Calculated properties

HgMg6S2Te8Zn3 (Cm) by HSE06 => calculated energy band gap 1.38 eV
B2BaRh2(101) (I4/mmm), d_slab = 3.7 Å by HSE06 (remark: doubtful: it includes the strain energy of another functional's geometry) => surface formation energy 1.42 J/m^2
Al2BaS4, (100)-cut slab, with a thickness of about 8 Å, orientation given in the ordered crystal's own axes by optB88-vdW => ionization potential 6.49 eV
AuBiSn (R3) by vdW-DF2 => DOS within ~0.4 eV of E_F 0.494 states/eV per atom
Cl3NY2 (Pbcn), neutral chlorine monovacancy (V_Cl) (8-fold site), simulation box of 24 atoms by LDA (remark: doubtful) => net spin magnetic moment per cell 0.111 μB, maximum atom-resolved spin moment 0.035 μB
PtSe2 (R-3m), sheet, 5 layers by optB88-vdW => ionization potential 5.11 eV
CuF6Pb (P-1), aluminum substitutional on copper (Al_Cu), on 1 of 4 sublattice sites by GGA-PBEsol => calculated highest occupied to lowest unoccupied eigenvalue gap 0.000 eV
In2Ga2S5Se (C2), (100) surface, 13.9 Å film by HSE06 (remark: doubtful: the cells may differ in a second way, such as a distortion that only some of them made, so their differences needn't come from the stated change) => surface formation energy 0.03 J/m^2
Mn3MoTi2(110) (P4/mmm), d_slab = 4.2 Å by GGA-PBEsol => net spin moment 0.50 μB per atom
Au3Yb (Pmmn) by GGA-PBEsol => unit-cell edge length a 4.938 Å, b 5.890 Å, cell parameter along the c axis 5.197 Å, calculated density 16.79 g/cm3, average nearest-neighbor distance 2.923 Å, smallest interatomic separation 2.912 Å [experiment: a = 4.928, b = 5.98, c = 5.077 Å (diffraction, on the paper's own axes)]
O15Sb4Sr5 (P-3m1) by GGA-PBEsol => average volume per atom 13.3 Å3/atom
GaInSSe (C2/m), aluminum substitutional on gallium (Al_Ga), on 1 of 6 sublattice sites by r²SCAN+D3(BJ) => substitution energy E_sub -0.58 eV
Ga2In3P2Sb3 (C2), neutral phosphorus monovacancy (V_P), simulation box of 30 atoms by HSE06 => calculated widest band gap in the vicinity of the Fermi level 0.243 eV, calculated highest occupied to lowest unoccupied eigenvalue gap 0.000 eV
Br2CoO3Sb2, 2D slab by PBEsol+U (remark: not the ground state) => maximum atom-resolved spin moment 2.685 μB
Ni2PtTi2(100) (P4/mbm), d_slab = 6.7 Å by r²SCAN => DOS within ~0.2 eV of E_F 0.705 states/eV per atom
LiMoOsAl (F-43m), (110) surface, 6.4 Å film by MS-PBEl => DOS within ~0.2 eV of E_F 0.860 states/eV per atom
CeSe3Yb(110) (Cmcm), d_slab = 15.2 Å by GGA-PBEsol (remark: doubtful) => E_vac − E_F 4.58 eV
YPdAuAg (I-4m2) by GGA-PBEsol => DOS within ~0.2 eV of E_F 0.408 states/eV per atom, average band velocity magnitude at E_F 5.158 10⁵ m/s, VRH shear modulus G 40.04 GPa, Young's modulus (Voigt–Reuss–Hill average) 108.3 GPa, elastic stiffness c11 150.8 GPa, elastic stiffness c12 100.2 GPa
AsGa3P2 (C2/m), neutral phosphorus self-interstitial (P_i), vs. pure elements, 36 atoms/cell by PBEsol+D3 (remark: doubtful: it includes the strain energy of another functional's geometry) => E_f 2.51 eV
NiPPt5 (P4/mmm), antimony substitutional on phosphorus (Sb_P), on 1 of 4 sublattice sites by BLYP (remark: not the ground state; doubtful) => DOS within ~0.4 eV of E_F 1.110 states/eV per atom
Li2Nb2SSe3 (P3m1), titanium substitutional on niobium (Ti_Nb) (next to 3 S and 3 Se), on 1 of 8 sublattice sites by GGA-PBEsol => substitution energy E_sub -0.40 eV
Mo3S8Ti (Pmm2), neutral interstitial oxygen (O_i), vs. pure elements, 24 atoms/cell by rVV10 => E_f -0.49 eV
AlBaGa2Zn (I-4m2) by HSE06 => DOS within ~0.4 eV of E_F 0.284 states/eV per atom
MoTaW, (100)-cut slab, ~13 Å thick, outermost Mo replaced by Nb by HSE06 => DOS within ~0.2 eV of E_F 0.550 states/eV per atom